First-principles data

Calculations on MoNi [R-3m, #166] with r2SCAN+rVV10 yield a density of states within about 0.2 eV of the Fermi level of 1.151 states/eV per atom and a mean Fermi velocity of 4.418 10⁵ m/s.
Calculations on CaLaTi2O6 [Fm-3m] (on the lattice of CaLaRu2O6) with revPBE yield a density of states within about 0.2 eV of the Fermi level of 0.287 states/eV per atom.
Calculations on TiSSe [P-6m2] (on the lattice of MoSSe) with LDA yield a density of states within about 0.2 eV of the Fermi level of 0.442 states/eV per atom.
With LDA, we obtain for SiGa [I-4m2, #119] a density of states within about 0.2 eV of the Fermi level of 0.416 states/eV per atom and a mean Fermi velocity of 11.90 10⁵ m/s.
With PBE, we obtain for HfWN2 [P-6m2] (at 7.5 GPa) a density of states within about 0.2 eV of the Fermi level of 0.274 states/eV per atom.
Calculations on Pt6GeSi2 [P-6] (+1.5% biaxial strain in the (0001) plane) with rSCAN yield a density of states within about 0.2 eV of the Fermi level of 0.185 states/eV per atom.
Calculations on Pd3Mn [Pm-3m, #221] (on the lattice of Ni3Mn) with LDA yield a density of states within about 0.2 eV of the Fermi level of 0.983 states/eV per atom, a spin polarisation near the Fermi level of 50.10 % and a largest spin moment on one atom of 3.022 μB. As measured, unstrained Pd3Mn (long-period Cu3Au-type superlattice, I4/mmm) has an ordered moment of 4.1 μB (powder, for Mn, neutron diffraction).
With r²SCAN, we obtain for NbSiC2 [P-3m1] a density of states within about 0.2 eV of the Fermi level of 0.173 states/eV per atom.
With optB88-vdW, we obtain for NbCrAlC [P-6m2, #187] (+0.8% biaxial strain in the (11-20) plane) a density of states within about 0.2 eV of the Fermi level of 0.715 states/eV per atom, an energy relative to the unstrained cell of 1.775 meV/atom and a mean in-plane stress, positive in tension of 2.706 GPa.
With PBE, we obtain for α-Ti [P6_3/mmc, #194] a density of states within about 0.2 eV of the Fermi level of 1.081 states/eV per atom.
Calculations on Nd2CuO4 [I4/mmm, #139] with LDA yield a density of states within about 0.2 eV of the Fermi level of 3.008 states/eV per atom, a spin polarisation near the Fermi level of 97.51 % and a largest spin moment on one atom of 2.836 μB. In experiments on it, the ordered moment is 1.3 μB (for Nd, 0.4 K, neutron diffraction).
Calculations on Mn6ZnPbC2 [P4/mmm, #123] (on the lattice of Mn6ZnGaC2) with WC yield a density of states within about 0.2 eV of the Fermi level of 0.737 states/eV per atom, a spin polarisation near the Fermi level of -34.28 % and a largest spin moment on one atom of 1.343 μB.
With PBE, we obtain for Mn3Co3Pt2 [P-4m2, #115] a density of states within about 0.2 eV of the Fermi level of 1.473 states/eV per atom, a spin polarisation near the Fermi level of -7.38 % and a largest spin moment on one atom of 3.253 μB.
With LDA, we obtain for HfZr4N5 [C2/m, #12] a density of states within about 0.2 eV of the Fermi level of 0.323 states/eV per atom.
Calculations on MoTiSSe3 [P3m1, #156] (at 3 GPa) with LDA yield a density of states within about 0.2 eV of the Fermi level of 0.369 states/eV per atom.
With PBEsol, we obtain for CrMoN2 [Pmm2, #25] (-1.5% biaxial strain in the (001) plane) a density of states within about 0.2 eV of the Fermi level of 0.587 states/eV per atom, a mean Fermi velocity of 3.680 10⁵ m/s, an energy relative to the unstrained cell of 11.25 meV/atom and a mean in-plane stress, positive in tension of -13.37 GPa.